GGA-PBEsol predicts that CuGa₅O₈ in #216 has a density of states within about 0.4 eV of the Fermi energy of 0.448 states/eV per atom, a spin polarization ratio near the Fermi energy of -13.79 %, a polycrystalline shear modulus in the Voigt-Reuss-Hill approximation of 64.38 GPa, a Hill Young's modulus E_H of 172.5 GPa, a C11 of 245.0 GPa and a C12 of 145.9 GPa.

GGA-PBEsol predicts that Sc₄GaAs₅ in #44 has an effective mass of electrons of 1.52 mₑ.

PBEsol+DMFT predicts that LuFe₂Si₂ in #139 has a maximum dynamically screened moment of a d shell in the paramagnetic state of 0.358 μ_B, a largest instantaneous d-shell magnetic moment of 1.697 μ_B and a quasiparticle mass renormalization of 1.429.

GGA-PBEsol gives AlIn₅N₆ in #146 a theoretical E_g of 0.25 eV.

HSE gives alpha-ZrCr₂ (remark: without LO-TO splitting) a highest Γ-point phonon frequency of 323 cm⁻¹.

AM05 gives Ge₅SSe₄ in #12 a cell volume per atom of 21.1 Å³/atom.

PET-OMAD-S+D3(BJ) (machine-learned potential) predicts that SnCl3 in R-3 has a lowest optical-branch frequency at the BZ center (negative for an imaginary mode) of 23.10 cm⁻¹.

HISS gives BeGaB in #216 a longitudinal wave velocity of the polycrystalline aggregate of 8.323 km s⁻¹, an aggregate shear-wave velocity V_S of 5.298 km s⁻¹ and a θ_D from elastic constants of 801.2 K.

LDA gives Mo₂TiS₃Se₃ in #146 a density of states within about 0.2 eV of the Fermi energy of 0.461 states/eV per atom.

r²SCAN predicts that SrZrCu₂Zn₂ in #164 (with the lattice vectors of SrZrPt₂Zn₂) has a room-temperature resistivity of 39.8 μΩ cm.

r²SCAN gives MgScNi in #63 a dimensionless electron–phonon coupling λ_el-ph of 0.366 and an electron MFP at 300 K of 5.843 nm.

PBE0+SOC predicts that Sc2Se3 in Pnma (+4.5% biaxial strain in the (001) plane, other dimensions held) has a theoretical direct band gap of 1.817 eV, a total energy per atom referenced to zero strain of 43.79 meV atom⁻¹ and a mean in-plane stress σ_∥ (positive = tensile) of 6.317 GPa. In the lab, unstrained Sc2Se3 (Fddd) shows a band gap of 2.13 eV.

HSE gives HfNb₂N in #129 (ε_biax = +1% in the (001) plane) a lowest optical-branch frequency at the BZ center (negative for an imaginary mode) of 77.25 cm⁻¹.

r²SCAN+D3(BJ)-ATM+SOC predicts that Na2LiAg3C6 in R32 has a harmonic average of the effective mass of holes over crystal directions of 1.523 mₑ and a ΔE_mix vs. P-6m2 LiAgC₂ and P-6m2 NaAgC₂ of 2.175 meV atom⁻¹.

GGA-PBEsol gives L10 iron platinum in #123 ([100] axis strained uniaxially by +1%) a cell volume per atom of 13.5 Å³/atom. Experimentally, unstrained FePt (P4/mmm) has a volume of 13.80 Å³/atom (diffraction).

LDA predicts that wurtzite mercury sulfide in #186 has a heat of formation of -0.28 eV/atom. Experimentally, HgS (P3121) has a formation enthalpy of -58.2 kJ/mol, or -0.302 eV/atom (298 K, red form).

PBEsol+DMFT predicts that V₂S₃ (vanadium(III) sulfide) in #167 has a maximum dynamically screened moment of a d shell in the paramagnetic state of 0.925 μ_B, a largest instantaneous d-shell magnetic moment of 2.027 μ_B and a quasiparticle mass renormalization of 2.291.

AM05 gives Ga2TaAsO8 in Cmmm a theoretical E_g of 1.02 eV.

GGA-PBEsol predicts that SrRhGa in #129 (ε_biax = -0.75% in the (001) plane) has a density of states within about 0.2 eV of the Fermi energy of 0.328 states/eV per atom, a total energy per atom referenced to zero strain of 1.130 meV atom⁻¹ and a mean in-plane stress σ_∥ (positive = tensile) of -0.930 GPa.

SCAN+rVV10 gives A15 Nb₃Pt in #223 a cell volume per atom of 16.9 Å³/atom. In the lab, Nb3Pt (Pm-3n) shows a volume of 17.16 Å³/atom (diffraction).

GGA-PBEsol predicts that Co₅Al₄Ge in #123 has a mass density of 6.947 g/cm3, a nearest-neighbor distance averaged over all atoms of 2.440 angstrom, an a of 2.833 angstrom, a unit cell dimension c of 14.16 angstrom and a Ge-site bond length averaged over the 8 nearest neighbours of 2.426 angstrom.

r²SCAN gives PbSbO₂Cl in #63 a theoretical E_g of 2.36 eV.

HSE predicts that Mg₂SnPbPAs₃ in #1 has a theoretical E_g of 0.95 eV.

PET-OMAD-S (machine-learned potential) gives ZrNb₄ in #166 a cell volume per atom of 18.2 Å³/atom.

HSE predicts that BaPd2Si in R-3m has a density of states within about 0.2 eV of the Fermi energy of 0.526 states/eV per atom and an average Fermi velocity of 6.297 10⁵ m/s.

SCAN+rVV10 gives Y₄AgZn in #123 a heat of formation of -0.26 eV/atom.

r²SCAN predicts that PbGe₇ in #146 has a cell volume per atom of 23.0 Å³/atom.

GGA-PBEsol predicts that Cs₂RbKH₄ in #65 has an aggregate shear-wave velocity V_S of 1.671 km s⁻¹ and a θ_D from elastic constants of 181.4 K.

GGA-PBEsol gives SbAsO4 in I41md an effective mass of electrons of 0.69 mₑ.

WC gives Ta₂WRu₂ in #107 (remark: doubtful: it includes the strain energy of another functional's geometry) a heat of formation of -0.07 eV/atom.

MACE-MPA-0 (machine-learned potential) predicts that Ti₆Si₂C in #189 has a C44 of 108.5 GPa, a polycrystalline Poisson's ratio ν (Hill average) of 0.280, a longitudinal wave velocity of the polycrystalline aggregate of 7.170 km s⁻¹, an aggregate shear-wave velocity V_S of 3.966 km s⁻¹ and a θ_D from elastic constants of 545.0 K.

r²SCAN+D3(BJ)-ATM predicts that LN-type zinc metatitanate ([0001] axis strained uniaxially by -3%) has a theoretical E_g of 3.29 eV. In the lab, unstrained ZnTiO3 (R-3) shows a band gap of 3.1 eV.